Simulation summary

TaNb6Pd [Pm-3]
functional: DFT (PBEsol)
remark: without LO-TO splitting
top zone-centre optical mode: 256 cm^-1

Ga2In2S3Se [Cm]
functional: rVV10
calculated energy gap: 0.5 eV

Au3AsSe4 [I-42m]
functional: DFT-LDA
formation energy per atom: 0.3 eV per atom

Hf2RhPt3 [P4mm]
functional: MACE-MPA-0 (machine-learned potential)
formation energy per atom: -0.9 eV per atom

TaMnIrAl [F-43m]
functional: r2SCAN meta-GGA
remark: doubtful: the gap is so narrow that the bands may be inverted
electron effective mass m*: 0.26 m_e

zinc-blende cadmium oxide
functional: LAK
atomic volume: 17 Å³ per atom
experimental value: CdO (Fm-3m): volume = 12.95 Å³/atom (diffraction)

As3Hf2Si [P-4m2]
functional: SCAN
average DOS within approximately ±0.2 eV of the Fermi level: 0.279 states/eV per atom

HS2Sb [C2/m], +0.8% (010) biaxial strain
functional: r2SCAN+D3(BJ)
cell length a: 14.70 Å
unit cell dimension b: 3.890 Å
unit-cell edge length c: 5.982 Å
crystal density: 3.649 g/cm^3
⟨d_NN⟩: 1.887 Å
shortest H–neighbor distance in the first coordination shell: 1.351 Å

CLaSSc [R3m]
functional: r2SCAN meta-GGA
formation energy per atom: -1.4 eV per atom

15R-zinc sulfide, under uniaxial strain of -4.5% in the [1-100] direction
functional: r2SCAN meta-GGA
mean transverse strain ε_trans: 1.350 %

Li4PRb2Sb [Pmm2]
functional: r2SCAN meta-GGA
hole effective mass (harmonic mean over directions): 0.418 m_e

Al2CdTe4 [P-42m]
functional: r2SCAN meta-GGA
crystal density: 4.880 g/cm^3
⟨d_NN⟩: 2.677 Å
cell length a: 6.002 Å
unit-cell edge length c: 6.394 Å
average nearest-neighbor distance at the 4-coordinate Cd site: 2.822 Å
experimental value: Al2CdTe4 (defect chalcopyrite or defect stannite): density = 5.1 g/cm³ (298 K)

In2N7Sc2Y3 [R3m]
functional: PET-OMat-S (machine-learned potential)
C44: 80.35 GPa
Poisson's ratio (Hill): 0.259
polycrystalline longitudinal sound velocity: 6.887 km/s
aggregate shear-wave velocity V_S: 3.928 km/s
Debye temperature (elastic): 548.5 K

CrNb5 [Cmmm], 15 GPa
functional: r2SCAN meta-GGA
longest Cr–X distance (X = first-shell neighbor): 2.781 Å
volumetric strain: -7.005 %

Cu2Si2Sr [Fmmm]
functional: DFT-LDA
atomic volume: 16 Å³ per atom
experimental value: Cu2Si2Sr (I4/mmm): volume = 17.64 Å³/atom (diffraction)

TaMo3C2N2 [P3m1]
functional: r2SCAN meta-GGA
average DOS within approximately ±0.2 eV of the Fermi level: 0.300 states/eV per atom